[HSE06 hybrid DFT] C11H10Cl2N2NiO (P-1): theoretical band gap = 2.58 eV
[r²SCAN+U] MnMg2BiO6 (R3): theoretical band gap = 0.09 eV
[r2SCAN meta-GGA] Cr4MoV3 (Pmmm): theoretical band gap = 0.00 eV
[HSE06 hybrid DFT] Ti2S3 (C2/c): theoretical band gap = 0.49 eV
[r2SCAN meta-GGA] Sr2MgAu4Zn3 (P-4m2): theoretical band gap = 0.00 eV
[HSE06 hybrid DFT] Zr2(PO4)3 (R-3c): theoretical band gap = 0.00 eV
[HSE06 hybrid DFT] Y6O5F8 (C222): theoretical band gap = 6.68 eV
[r²SCAN+rVV10] C9H17B9FeO2 (P-1): theoretical band gap = 2.62 eV
[HSE06 hybrid DFT] Ba2LaMnTe5 (Cmc21): theoretical band gap = 0.72 eV
[HSE06 hybrid DFT] ReRb2Cl4F2 (C2/m): theoretical band gap = 2.94 eV
[HSE06 hybrid DFT] PaCs3Cl7 (Cm): theoretical band gap = 3.28 eV
[HSE06 hybrid DFT] ScTm2Na3Te6 (C2/m) (remark: 4f levels left out): theoretical band gap = 1.67 eV
[HSE06 hybrid DFT] γ-Ag3SI: theoretical band gap = 1.52 eV [expt.: Ag3SI (β, Pm-3m): optical gap 1.11 eV (298 K, annealed, photoacoustic spectroscopy)]
[HSE06 hybrid DFT] Bi2Sr5 (C2/c): theoretical band gap = 0.00 eV
[HSE06 hybrid DFT] GaInN2 (Pmc21): theoretical band gap = 1.59 eV [expt.: In0.5Ga0.5N (alloy, wurtzite, P63mc): band gap 1.75 eV (film, 295 K, optical absorption)]
[HSE06 hybrid DFT] Cu2Mg2CaGe2 (R-3m): theoretical band gap = 0.00 eV